Calculated properties

Compound & Symmetry & System & Theory & Result & experiment \\
\hline
Mg$_{3}$ZnO$_{4}$ & P4/mmm & Ga-for-Zn substitution (Ga$_\text{Zn}$), 1 in 4 & GGA-PBE & cell length a 3.035 Å; c-axis length 8.599 Å; mean dopant–neighbour distance over the 6 closest atoms 2.102 Å; relative variation of the volume per atom 1.570 % & - \\
indium arsenide & P3m1 & O-for-As substitution (O$_\text{As}$), 1 in 18 & GGA-PBEsol & cell length a 4.274 Å; c-axis length 6.967 Å; mean dopant–neighbour distance over the 4 closest atoms 2.321 Å; relative variation of the volume per atom -2.504 % & - \\
ThTe$_{2}$I$_{2}$ & C2/m & - & r2SCAN+D3(BJ) & cell length a 7.685 Å; lattice constant b 14.43 Å; c-axis length 7.788 Å; density 6.087 g/cm^3; average nearest-neighbor distance 2.992 Å; interaxial angle β in the conventional cell 110.6 deg & a = 7.642, b = 14.336, c = 7.727 Å (diffraction, on the paper's own axes) \\
WMo$_{3}$Se$_{4}$Te$_{4}$ & P$\bar{6}$m2 & - & rev-vdW-DF2 & cell length a 3.419 Å; c-axis length 27.08 Å & - \\
Al$_{3}$GaAs$_{4}$ & P$\bar{4}$3m & In-for-Ga substitution (In$_\text{Ga}$), 1 in 4 & GGA-PBEsol & cell length a 5.702 Å; mean dopant–neighbour distance over the 4 closest atoms 2.608 Å; relative variation of the volume per atom 1.302 % & - \\
In$_{2}$Ga$_{3}$Sb$_{5}$ & C2 & - & r²SCAN & cell length a 14.05 Å; lattice constant b 6.303 Å; c-axis length 9.940 Å & - \\
SnO2 & Cmmm & under -2.4% of biaxial strain in the (110) plane & GGA-PBE & cell length a 6.669 Å; lattice constant b 6.893 Å; c-axis length 3.165 Å & - \\
Li$_{2}$MgAg$_{4}$Zn & R$\bar{3}$m & - & GGA-PBE & cell length a 4.547 Å; c-axis length 22.30 Å & - \\
bismuth oxysulfide & I4/mmm & - & GGA-PBE & cell length a 3.871 Å; c-axis length 12.14 Å; density 8.799 g/cm^3; average nearest-neighbor distance 2.511 Å; shortest interatomic distance 2.328 Å & - \\
BaSrHgAs$_{2}$ & P3m1 & - & GGA-PBEsol & cell length a 4.607 Å; c-axis length 8.152 Å; density 6.375 g/cm^3; average nearest-neighbor distance 2.987 Å; shortest interatomic distance 2.744 Å & - \\
B20 nickel monosilicide & - & Ir-for-Ni substitution (Ir$_\text{Ni}$), 1 in 16 & r²SCAN & cell length a 4.483 Å; mean dopant–neighbour distance over the 7 closest atoms 2.462 Å; relative variation of the volume per atom 1.271 % & - \\
tetraindium tritelluride & R$\bar{3}$m & Cl-for-Te substitution (Cl$_\text{Te}$) (site 2 of 2), 8.33% Cl & r²SCAN & cell length a 4.360 Å; c-axis length 39.42 Å; mean dopant–neighbour distance over the 6 closest atoms 3.210 Å; relative variation of the volume per atom 0.655 % & - \\